Calculations on Pt2Cu3Ga2 (R3m) with DFT-r2SCAN yield a DOS within ~0.2 eV of EF of 0.377 states/eV per atom.
Calculations on SrTe3 (P-42_1m) (P = 1 GPa) with SevenNet-0 (machine-learned potential) (remark: doubtful) yield a volume per atom of 32.6 Å3/atom.
Calculations on HgZn2Te3 (Cm) (Cm-ordered) with Stillinger-Weber (force field) yield a bulk modulus B of 52 GPa.
With DFT-r2SCAN, we obtain for Ag2SnPbTe4 (Fmm2) a heat of formation of -0.19 eV atom⁻¹.
With DFT-HSE06, we obtain for Zr2FeIr2CoAl2 (P-4m2) ([001] axis strained uniaxially by +0.5%) a theoretical VBM–CBM gap of 0.00 eV.
Calculations on K2NiF4-type Sr2CrO4 (uud state) with DFT-r2SCAN yield a magnetization M of 0.07 Bohr magnetons per atom.
With r2SCAN+rVV10, we obtain for Sn2SeTe (Pmn2_1) ([100] axis strained uniaxially by +0.8%) an a of 4.306 Å, a b-axis length of 11.90 Å, a c-axis length of 4.698 Å, a volumetric mass density of 6.128 g cm⁻³, an average nearest-neighbor distance ⟨dNN⟩ of 2.848 Å and a minimum first-shell coordination distance d_min of Sn of 2.734 Å.
With DFT-PBEsol, we obtain for orthorhombic Ag3Sn ((100) in-plane biaxial strain of -1%) a volume per atom of 18.0 Å3/atom. Experimentally, unstrained Ag3Sn (Pmmn) has a volume of 18.49 Å³/atom (diffraction).
Calculations on KMnF3 (I4/mcm) (-1.5% uniaxial strain along [001]) with PBEsol+DMFT (remark: not the ground state) yield a largest paramagnetic-state d-shell local moment at long times of 4.909 μ_B and a highest instantaneous on-site magnetic moment of the d electrons of 4.918 μ_B.
With DFT-PBEsol, we obtain for Pt2GeSn (Fdd2) a Debye temperature derived from elastic moduli of 229.0 K.
Calculations on Sr4Zr3O10 (I4/mmm) ([100] axis strained uniaxially by +3%) with DFT-r2SCAN yield a hole conductivity effective mass (directional harmonic mean) of 1.544 m_0, a total energy per atom referenced to zero strain of 10.06 meV/atom and a uniaxial stress (+ tensile, − compressive) of 7.136 GPa.
With DD-r2SCANH, we obtain for C18H22Al2O4Se2 (P-1) (P = 4 GPa) a theoretical direct band gap of 5.936 eV.
Calculations on C2H6Br5SeTa (Cmc2_1) (P = 2 GPa) with HSE06+D3(BJ) yield a theoretical direct band gap of 2.755 eV.
Calculations on GaBN2 (P-4m2) ([110] axis strained uniaxially by -1%) with SCAN (remark: doubtful: the result may have an error that comes from the set-up or the analysis) yield a conduction-band effective mass of 0.46 m_0.
Calculations on Hf2Ti3N5 (I4/mmm) with DFT-r2SCAN yield a heat of formation of -1.96 eV atom⁻¹.
With DFT-r2SCAN, we obtain for MnPtS2 (R-3m) (remark: doubtful: it relaxed to a cell whose proportions differ from the given one's by over 8%) a heat of formation of -0.51 eV atom⁻¹.
With DFT-PBEsol, we obtain for BeCu2SiS4 (Ama2) a hole conductivity effective mass (directional harmonic mean) of 0.599 m_0 and a total energy with respect to the I-42m-ordered phase of -1.140 meV/atom.
With DFT-PBEsol, we obtain for Mo3Ru2Ni (P-6m2) a c33 of 503.2 GPa, a c44 of 114.7 GPa, a Poisson's ratio (Hill) of 0.323, a longitudinal sound velocity vl (polycrystalline) of 6.305 km/s, an isotropic aggregate VS of 3.223 km/s and a Debye temperature derived from elastic moduli of 447.3 K.
Calculations on Mg6CuGa2 (P-62m) with DFT-HSE06 yield a volume per atom of 19.3 Å3/atom.
With PET-OMat-S (machine-learned potential), we obtain for HfIrSn (P-62m) a heat of formation of -0.70 eV atom⁻¹.
Calculations on Ta5Mn3 (P4/mmm) with vdW-DF-C09 yield a DOS within ~0.2 eV of EF of 0.376 states/eV per atom.
Calculations on HfZr2STe5 (Cm) ((001) in-plane biaxial strain of -1%) with rev-vdW-DF2 yield a DOS within ~0.2 eV of EF of 0.262 states/eV per atom, a total energy per atom referenced to zero strain of 1.048 meV/atom and a mean in-plane stress (negative in compression) of -0.546 GPa.
Calculations on LiFeHfSnO6 (R3) with TASK (remark: not the ground state) yield a max. atomic spin moment ms of 4.264 μ_B.
Calculations on LiCa2AgCl6 (R3) (P = 1 GPa) with DFT-r2SCAN yield an optical transition energy (median) of 9.784 eV.